Computed values

HSE06 run on CsHS (P4/nmm) finished: calculated Eg = 4.05 eV
r2SCAN run on Ti2W4Tc (Cmmm, #65) finished: calculated Eg = 0.00 eV
HSE06 run on Ruddlesden–Popper Li2SrNb2O7 (I4/mmm, #139) finished: calculated Eg = 2.98 eV
HSE06 run on K2LiTlF6 (Fm-3m, #225) finished: calculated Eg = 5.55 eV
r2SCAN+rVV10 run on barium hydride fluoride (P4/nmm, #129) finished: calculated Eg = 3.39 eV
HSE06 run on barium aluminate (I-4, #82) finished: calculated Eg = 5.86 eV [experiment: BaAl2O4 (P63): optical gap 6.5 eV (roughly, at 10 K, by ultraviolet excitation spectroscopy, on a powder)]
r2SCAN run on LuPt2Si (Pnma, #62) finished: calculated Eg = 0.00 eV
GW (G0W0@r2SCAN) run on Ba2HfWO7 (Ama2) finished: calculated Eg = 5.03 eV
HSE06 run on tetragonal yttrium oxyfluoride finished: calculated Eg = 6.63 eV [experiment: YOF (R-3m): band gap 7.2 eV (powder)]
DD-RSH-CAM run on CaBeSiO4 (I-4, #82) finished: calculated Eg = 9.79 eV
HSE06 run on PZT 50/50 (I4mm, #107) finished: calculated Eg = 3.40 eV
r2SCAN run on Cs2CdP2O7 (C2/c) finished: calculated Eg = 4.58 eV